* HfTiCN (P4/mmm, #123): GGA-PBE formation energy -1.33 eV/atom
* NiPt2PdSi4 (Pm, #6): r²SCAN lattice constant a 5.458 Å, lattice constant b 3.515 Å, lattice constant c 5.944 Å, density 9.723 g/cm³, mean distance to the nearest neighbour 2.374 Å, β of the conventional cell 90.06 °
* InSb, biaxially strained by -1.5% in the (001) plane: GGA-PBEsol energy relative to the unstrained cell 3.459 meV/atom, mean in-plane stress, positive in tension -0.934 GPa
* Sc4Se3Te3 (P2/m, #10): PBE+D3(BJ) volume 25.7 Å³/atom
* TaNbN2 (P-6m2), at 3 GPa: GGA-PBE volume 10.6 Å³/atom
* Pd5PtMn2 (P4/mmm, #123): r²SCAN volume 14.9 Å³/atom
* PdYGe (F-43m, #216): DFT-LDA density of states within about 0.2 eV of the Fermi level 1.185 states/eV per atom, mean Fermi velocity 2.437 10⁵ m/s
* RuO2 (Pa-3): revPBE computed band gap 0.00 eV [observed: RuO2 (P42/mnm): band gap 0 eV (a metal, no gap)]
* YScO3 (R-3c, #167), at the lattice parameters of ScLuO3: GGA-PBEsol (remark: doubtful) computed band gap 3.58 eV [observed: YScO3 (amorphous): band gap 6.0 eV (film)]
* Zr2HfPb3O9 (Cmmm, #65): r²SCAN volume 14.3 Å³/atom
* TaAlO4 (P-6m2, #187): PBE+D3(BJ) density 6.655 g/cm³, mean distance to the nearest neighbour 2.018 Å, lattice constant a 2.925 Å, lattice constant c 18.31 Å, mean distance from the O site to its 3 nearest neighbours 2.018 Å [observed: TaAlO4 (alumotantite, Pbcn): density 7.47 g/cm³]
* Li4SiGeO6 (Cm, #8), -1.2% strain applied along the [001] axis: GLLB-SC (remark: doubtful: the differences between the cells may be largely numerical noise or rounding) electron effective mass 0.65 m_e
* BaS2 (C2/c, #15), biaxially strained by +3% in the (001) plane: GGA-PBEsol (remark: without LO-TO splitting) highest zone-center phonon 457 cm-1 [observed: BaS2 (C2/c): highest zone-centre phonon 474 cm⁻¹ (nanostructure, Raman)]
* Al3GaO6 (R-3, #148): GGA-PBEsol bulk modulus 187 GPa
* Ni4Si3Ge (Pm, #6), biaxially strained by -0.75% in the (001) plane: PET-OMat-S (machine-learned potential) volume 12.4 Å³/atom
* GaAl2P3 (Cc, #9): r²SCAN+D3(BJ) computed band gap 1.93 eV
* Pb2HfSnO6 (P4/mmm): GGA-PBE volume 14.2 Å³/atom
* SnHfSi2O8 (I-4m2, #119), biaxially strained by +3% in the (110) plane: DFT-LDA computed smallest direct gap 1.887 eV
* Zn2Ta (P63/mmc, #194), biaxially strained by +1% in the (0001) plane: PET-MAD-S 1.6 (machine-learned potential) volume 14.7 Å³/atom
* Ag2AuCo (Pmm2, #25), (010)-layered antiferromagnetic order: GGA-PBEsol volume 15.3 Å³/atom
* AlGaAs2 (P3m1, #156): HSE06@PBE computed band gap 1.57 eV
* Hf3SiO8 (Immm, #71), biaxially strained by -1.5% in the (100) plane: r²SCAN longest distance from Si to its first shell of neighbours 1.881 Å, strain normal to the (100) plane 0.919 %
* spinel Cr2ZnS4 (Fd-3m, #227): r²SCAN+rVV10 magnetic moment 0.86 μB/atom [observed: saturation moment per atom 0.8571 μB (single crystal, in a saturating field, 1.5 K, pulsed-field magnetisation)]
* HgCd5Te6 (C2/m, #12): r²SCAN volume 29.5 Å³/atom
* NiPtCu (P3m1): GGA-PBEsol magnetic moment 0.19 μB/atom
* Li2GeMoO6 (R-3, #148), pressure: 8 GPa: rSCAN hole mass (harmonic mean over directions) 1.827 m_e
* NiAg (P4/mmm, #123), -1.2% strain applied along the [001] axis: r²SCAN density of states within about 0.2 eV of the Fermi level 1.046 states/eV per atom, mean Fermi velocity 3.431 10⁵ m/s, spin polarisation near the Fermi level -67.56 %, largest spin moment on one atom 0.413 μB
* VPbS2 (P63/mmc): r²SCAN density 6.628 g/cm³, mean distance to the nearest neighbour 2.504 Å, lattice constant a 3.277 Å, lattice constant c 17.36 Å, mean distance from the V site to its 6 nearest neighbours 2.365 Å
* MoTiSe4, two-dimensional structure: GGA-PBEsol mean distance to the nearest neighbour 2.521 Å, height between the outermost atoms 3.309 Å, lattice constant a 3.318 Å, lattice constant b 5.825 Å, mean distance from the Ti site to its 6 nearest neighbours 2.541 Å
* NbTiSi4 (F222, #22): GGA-PBE volume 14.5 Å³/atom
* rutile TaO2 (P42/mnm, #136): GGA-PBE density of states within about 0.2 eV of the Fermi level 0.420 states/eV per atom
* MoTe2, sheet, -1% biaxial strain in its plane: Stillinger-Weber (force field) lowest optical phonon at the zone centre (negative if imaginary) 116.7 cm⁻¹